Simulation summary

r2SCAN meta-GGA run on ordered CaS₀.₈Se₀.₂ (100) surface (C2/m, No. 12), 11.6 Å thick layer finished: conduction band minimum below the vacuum level = 2.5 eV
HISS run on CaNbSn (I4/mmm, No. 139) finished: density of electronic states g(E) within roughly 0.4 eV on either side of the Fermi level = 0.460 states/eV per atom
HSE06 hybrid DFT run on Au₄Cu₄Ge (I4/mmm, No. 139) finished: density of electronic states g(E) within roughly 0.2 eV on either side of the Fermi level = 0.237 states/eV per atom
DFT (PBEsol) run on Sr₂AlO₄ (001) surface (I4/mmm, No. 139), 18.7 Å thick layer finished: surface energy γ = 0.6 J/m²
r2SCAN+D4 run on Mg₂Cu₃Zn (P6₃/mmc, No. 194), neutral zinc antisite on the magnesium site (ZnMg), 36-atom supercell finished: density of electronic states g(E) within roughly 0.4 eV on either side of the Fermi level = 0.328 states/eV per atom
DFT (PBEsol) run on PtNi₂CuAl₂ (P4mm, No. 99) finished: density of electronic states g(E) within roughly 0.2 eV on either side of the Fermi level = 0.473 states/eV per atom, G_VRH = 60.02 GPa, VRH Young's modulus = 162.7 GPa, second-order elastic constant C11 = 206.4 GPa, second-order elastic constant C12 = 173.3 GPa, second-order elastic constant C13 = 176.0 GPa
HSE06 hybrid DFT run on CsF₂ (001) surface (I4/mmm, No. 139), 10.7 Å thick layer finished: calculated band-gap energy = 0.0 eV
HSE06 hybrid DFT run on Pb8Se5S (C2/m) finished: enthalpy of formation = -0.4 eV per atom
HSE06 hybrid DFT run on IrNiCu₂Al₄ (Cmm2, No. 35), neutral iridium antisite on the nickel site (IrNi), 32-atom supercell finished: density of electronic states g(E) within roughly 0.4 eV on either side of the Fermi level = 0.188 states/eV per atom
DFT (PBEsol) run on Ag₂Zn₃Ga₂ (C2/m, No. 12) (remark: doubtful: it relaxed to a cell whose proportions differ from the given one's by over 8%; without LO-TO splitting) finished: top zone-centre optical mode = 180 cm⁻¹
DFT-LDA run on TiAu₄ (I4/m, No. 87) (remark: doubtful: the average over energy may be far from the value at the Fermi level itself, and can even change the other way) finished: density of electronic states g(E) within roughly 0.4 eV on either side of the Fermi level = 0.773 states/eV per atom
PET-OMAD-S (machine-learned potential) run on BaPd₂GaSb (100) surface (P4/nmm, No. 129), 9.3 Å thick layer finished: surface energy γ = 0.7 J/m²
DFT (PBEsol) run on tetragonal CsO2 (I4/mmm) finished: density of electronic states g(E) within roughly 0.2 eV on either side of the Fermi level = 2.181 states/eV per atom, Fermi velocity averaged over the Fermi surface = 1.022 10⁵ m/s
HISS run on MgLaSn (100) surface (P4/nmm, No. 129), 9.2 Å thick layer finished: density of electronic states g(E) within roughly 0.2 eV on either side of the Fermi level = 0.564 states/eV per atom
optB88-vdW run on Cu₄Al₃ (R3m, No. 160), zinc substitutional on aluminum (ZnAl) (site 3 of 3), doped with 4.76% zinc finished: density of electronic states g(E) within roughly 0.4 eV on either side of the Fermi level = 0.292 states/eV per atom
CAM-B3LYP run on wolframite-type NiWO₄ (remark: not the ground state) finished: calculated largest E_g near the Fermi energy = 6.712 eV, calculated HOMO-LUMO energy gap ΔE_HL = 6.712 eV, highest spin moment of any atom = 1.761 μB [experimental value: band gap 3.0 eV (monoclinic wolframite, powder, 300 K, optical absorption), ordered moment 2.25 μB (single crystal, for Ni, single-crystal neutron diffraction)]
MACE-MPA-0 (machine-learned potential) run on Co2FeAl (Fm-3m), W substituting for Al, 1 in 8 finished: ΔE_sub = 2.0 eV
DFT (PBEsol) run on CdSn₅Se₆ (010) surface (C2/m, No. 12), 12.5 Å thick layer finished: conduction band minimum below the vacuum level = 4.0 eV
r2SCAN+rVV10 run on Sc₃Ni₈In (P3m1, No. 156), lutetium substitutional on scandium (LuSc) (next to 1 In, 12 Ni and 3 Sc), doped with 16.7% lutetium finished: density of electronic states g(E) within roughly 0.4 eV on either side of the Fermi level = 0.795 states/eV per atom
HSE06 hybrid DFT run on Ge2Si3C3 (Pm), In substituting for Ge (site 2 of 2), 1 in 8 finished: ΔE_sub = -0.3 eV
r2SCAN meta-GGA run on TiPd₂ (I4/mmm, No. 139), arsenic substitutional on palladium (AsPd), 1-in-18 replacement finished: a-axis length = 3.278 Å, c-axis length = 8.512 Å, ⟨d_NN⟩ (dopant site, 14-fold coordination) = 2.913 Å, relative change in mean atomic volume = 0.100 %
DFT (PBEsol) run on Rh₂CoCu₂Al₅ (010) surface (Amm2, No. 38), 6.3 Å thick layer finished: mean nearest-neighbor separation = 2.490 Å, z_max − z_min of the slab's atomic positions = 4.613 Å, minimum nearest-neighbour distance = 2.392 Å
DFT (PBEsol) run on Cs₂Rb₂OAt₂ (100) surface (I4/mmm, No. 139), 5.7 Å thick layer finished: IP = 3.1 eV
r2SCAN-L run on LiNbO2 (P63/mmc), Pt substituting for Nb, 1 in 8 (remark: doubtful: it includes the strain energy of another functional's geometry) finished: ΔE_sub = 6.4 eV
r2SCAN meta-GGA run on Cd4ZnS5 (I-4) finished: calculated largest E_g near the Fermi energy = 1.688 eV, calculated HOMO-LUMO energy gap ΔE_HL = 1.688 eV
r2SCAN+rVV10 run on CaPb2Te3 (Immm), (010) surface, 12.8 Å film finished: surface energy γ = 0.4 J/m²
HSE06 hybrid DFT run on CoNiCu4 (P3m1), (11-20) surface, 3.7 Å film (remark: doubtful: the result may have an error that comes from the set-up or the analysis) finished: highest spin moment of any atom = 2.154 μB
DFT (PBEsol) run on Sc3Cu2Al7 (C2/m), Sn substituting for Al (6-fold site), 1 in 21 finished: ΔE_sub = 0.5 eV
HSE06 hybrid DFT run on AmSb (americium monoantimonide) (R-3m), Zr on the Am site, 1 in every 14 substituted finished: density of electronic states g(E) within roughly 0.4 eV on either side of the Fermi level = 0.498 states/eV per atom, spin polarization P close to the Fermi level = 18.51 %, cell spin magnetic moment = 6.998 μB, highest spin moment of any atom = 6.444 μB
r2SCAN meta-GGA run on Mg₄RhNi (100) surface (I422, No. 97), 12.4 Å thick layer finished: surface energy γ = 1.5 J/m²
MACE-MPA-0 (machine-learned potential) run on ordered Pb₄SnSe₁.₅S₁.₅Te₂ (Amm2, No. 38) finished: highest Γ-point phonon frequency of the simulation cell = 232.9 cm⁻¹
HSE06+D3(BJ) run on Sn₃Se₂S₄ (Cm, No. 8) finished: calculated band-gap energy = 1.6 eV